Simulation summary

zinc blende ZnSe, -3% equibiaxial strain in (001) | MACE-MPA-0 (machine-learned potential) (remark: without LO-TO splitting) | top zone-centre optical mode 205 cm⁻¹; vs expt.: unstrained ZnSe (zinc blende, F-43m): highest zone-centre phonon 205 cm⁻¹ (powder, 300 K, Raman scattering)
zirconium iron germanide ZrFe6Ge6 (space group P6/mmm), -2.4% equibiaxial strain in (11-20) | DFT-PBEsol | computed band-gap energy 0.00 eV
Zn2AsBr (space group R-3m) | DFT (r2SCAN) | formation energy -0.36 eV per atom
tungsten iridium oxide WIr3O8 (space group P2/m) | revTPSS (remark: doubtful: it includes the strain energy of another functional's geometry) | formation energy -0.95 eV per atom
wurtzite SiC, +0.75% equibiaxial strain in (10-10) | PBEsol+D3(BJ) | volume per atom 10.3 Å³/atom; vs expt.: unstrained SiC (P63mc): volume 10.34 Å³/atom (diffraction)
tantalum niobium oxide TaNbO5 (space group Pm) | DFT-PBEsol | computed band-gap energy 1.76 eV
In4Ga2P3As3 (space group Cm), -1.5% equibiaxial strain in (001) | HSE06@PBE | computed band-gap energy 1.02 eV
rubidium lutetium selenide RbLuSe2 (space group R-3m), shear strain of +2.25% between the [11-20] and [1-100] directions | revPBE+D3 | computed band-gap energy 2.04 eV